| Compound | Symmetry | System | Theory | Remark | Volume [Å³ per atom] | experimental value |
|---|---|---|---|---|---|---|
| GaScO3 | R3c | - | GGA-PBE | - | 11.0 | - |
| ZrTiO4 | P-4m2 | - | GGA-PBEsol | - | 10.4 | - |
| LaYAl2O6 | P4/mmm | -1.6% uniaxial strain along [001] | GGA-PBEsol | - | 10.3 | - |
| HfGeO4 | Pnc2 | - | MACE-MPA-0 (machine-learned potential) | doubtful: it relaxed to a cell whose proportions differ from the given one's by over 8% | 10.4 | HfGeO4 (I41/a): volume = 10.34 Å³/atom (diffraction) |
| K2ZnZrO4 | F-43m | at 3 GPa | PET-MAD-S 1.6 (machine-learned potential) | - | 20.9 | - |
| InGa5Sc2N8 | P-42m | - | GFN1-xTB (tight binding) | - | 11.9 | - |
| TiNbCl6 | Fm-3m | at 4 GPa | PET-OMAD-S (machine-learned potential) | - | 25.4 | - |
| K6CSe | P-6m2 | at 12 GPa | PET-OMat-S (machine-learned potential) | - | 23.3 | - |
| Si | C2/m | +1.2% uniaxial strain along [100] | GGA-PBEsol | - | 21.0 | unstrained Si (Fd-3m): volume = 20.02 Å³/atom (298 K, diffraction) |
| Ga3AlSb4 | Cm | Cm order with 46% unlike pairs | GGA-PBEsol | - | 28.7 | - |
| InGaN2 | P-4m2 | - | GGA-PBEsol | - | 13.6 | - |
| wurtzite InSb | - | - | GGA-PBE | - | 36.5 | InSb (F-43m): volume = 33.98 Å³/atom (diffraction) |
| Sc3Al2N5 | R-3m | - | GGA-PBEsol | - | 10.0 | - |
| HfWO4 | Pc | at 4 GPa | CHGNet 0.3.0 (machine-learned potential) | - | 11.7 | - |
| AuInI4 | C2/m | at 4 GPa | PBE+D3(BJ) | - | 30.3 | - |
| NiPt | P-6m2 | - | GGA-PBEsol | - | 13.1 | - |
| Al4N3P | Pm | +0.5% biaxial strain in the (001) plane | GGA-PBE | - | 12.8 | - |
| Ni4SiGe3 | Pm | +2% uniaxial strain along [010] | GGA-PBEsol | - | 12.8 | - |
| Al4SbP3 | P-43m | +1% uniaxial strain along [001] | GFN1-xTB (tight binding) | - | 22.2 | - |
| Na2CoNiO4 | P-3m1 | +0.8% biaxial strain in the (0001) plane | CHGNet 0.3.0 (machine-learned potential) | - | 10.7 | - |
| α-Sn | - | - | PET-OMAD-S (machine-learned potential) | - | 34.8 | volume = 34.19 Å³/atom (diffraction) |
| monoclinic Ni3Se4 | - | - | GGA-PBE | - | 17.1 | volume = 16.79 Å³/atom (diffraction) |
| Al2InGaO6 | R3 | - | SevenNet-l3i5 (machine-learned potential) | - | 10.1 | - |
| MgCoO2 | P3m1 | - | PET-OMat-S (machine-learned potential) | not the ground state | 12.3 | - |